According to PBEsol, HfAu5Zn4 in P4/mmm (-1% biaxial strain in the (001) plane) has a volume per atom of 15.9 Å³ per atom.

As measured, Cu3N (Pm-3m) has a smallest direct gap of 2.15 eV (film, deposited in pure N2 at 5.0 Pa, Tauc plot). At the LC-ωPBE level, anti-ReO3 tricopper nitride ((110) plane strained biaxially by +0.8%) shows a calculated smallest direct gap of 5.754 eV.

According to PET-OMAD-S (machine-learned potential), CdZn2S2Se in R3m has a formation energy of -0.68 eV per atom.

At the LDA level, TiTa₂Mo₅ in I4/mmm, tetragonal (-1.6% [110] uniaxial strain) shows an electronic DOS in a window of about ±0.2 eV centered on the Fermi energy of 0.763 states/eV per atom.

According to GAM, LiCuAg₃Zn₄ in Imm2, orthorhombic has an electronic DOS in a window of about ±0.2 eV centered on the Fermi energy of 0.276 states/eV per atom.

At the PBEsol level, Ca₂Pd₃AgGa₄ in P4̄m2, tetragonal ((001) plane strained biaxially by +0.5%) shows a volume per atom of 18.8 Å³ per atom.

At the rev-vdW-DF2 level, PtGe2O4 in P21/c shows a median ħω of optical transitions of 4.331 eV.

At the PBEsol+D3 level, Mg3Cd3S4Se2 in P3m1 (-1.5% biaxial strain in the (0001) plane) shows an effective mass of electrons of 0.17 m_e.

At the PBEsol level, La2C2N4ClF in Pm shows a formation energy of -1.51 eV per atom.

At the r2SCAN level, Pb₃Hg₂Zn₃S₈ in P3m1, trigonal shows an orientationally averaged effective hole mass (harmonic average) of 0.428 m_e.

At the r2SCAN level, FeRu₃ in I4/mmm, tetragonal (remark: not the ground state) shows a magnetic moment per atom of 0.54 Bohr magnetons per atom.

According to HISS, MnFeZn₄ in Immm, orthorhombic has a calculated energy gap of 0.00 eV.

At the PBEsol level, CrPt5P in P4/mmm (spins parallel) shows a volume per atom of 14.8 Å³ per atom.

According to MACE-MPA-0 (machine-learned potential), FeCo₃Si₂ in C2/m, monoclinic (remark: doubtful) has a Hill-averaged shear modulus GH of 57.63 GPa, a Young's modulus (Voigt–Reuss–Hill average) of 158.7 GPa, a single-crystal elastic constant C11 of 375.9 GPa, a single-crystal elastic constant C12 of 196.2 GPa, a single-crystal elastic constant C13 of 110.3 GPa and a single-crystal elastic constant C33 of 364.1 GPa.

At the PBEsol+SOC level, PuRuB₄ in Cmmm, orthorhombic (+3% [010] uniaxial strain) (remark: not the ground state) shows an electronic DOS in a window of about ±0.4 eV centered on the Fermi energy of 0.848 states/eV per atom, a highest spin moment of any atom of 3.959 Bohr magnetons and a largest single-atom μ_orb (magnitude) of 2.085 Bohr magnetons.

According to HSE06, In2AlSb2As in P3m1 has a calculated smallest direct gap of 0.187 eV.

In experiments on CH3GeNO (Pnma), a = 8.01, b = 6.67, c = 6.97 Å (single crystal, 178 K, single-crystal X-ray diffraction, on the paper's own axes). According to HSE06+D3, CH₃GeNO in Pnma, orthorhombic (at a pressure of 2 GPa) has a lattice constant a of 7.657 Å, a cell length b of 6.226 Å, a unit-cell edge length c of 6.678 Å, a density ρ of 2.455 g/cm3, a mean nearest-neighbour distance of 1.370 Å and a smallest first-neighbour distance of germanium of 1.507 Å.

At the LAK level, Rb₂In₂As₂O in C2/m, monoclinic shows a calculated energy gap of 1.35 eV.

According to BEEF-vdW, TlAuSe in P4/nmm, tetragonal (remark: doubtful: it relaxed to a cell whose proportions differ from the given one's by over 8%) has a formation energy of -0.11 eV per atom.

At the rev-vdW-DF2 level, HfTaS₂Se₂ in C2/m, monoclinic ((100) plane strained biaxially by -2.25%) shows a volume per atom of 21.2 Å³ per atom.

At the PBEsol level, InGa₃BAs₅ in R3m, rhombohedral (at a pressure of 8 GPa) shows a calculated energy gap of 0.00 eV.

At the WC level, ordered K₀.₅Na₀.₅NbSe₃ in Cmm2, orthorhombic (remark: doubtful: it includes the strain energy of another functional's geometry) shows a formation energy of -0.82 eV per atom.

According to r2SCAN, Y₃Cu₄Ge₄ in Immm, orthorhombic has a formation energy of -0.70 eV per atom.

At the r2SCAN level, Ag2WBr6 in R-3 (+1.5% biaxial strain in the (0001) plane) shows a reflectivity at 589 nm of 14.94 %, a refractive index at 589 nm of 1.996, an extinction coefficient κ (λ = 589 nm) of 0.640, a refractive index at 193 nm of 2.307 and an extinction coefficient κ (λ = 193 nm) of 0.927.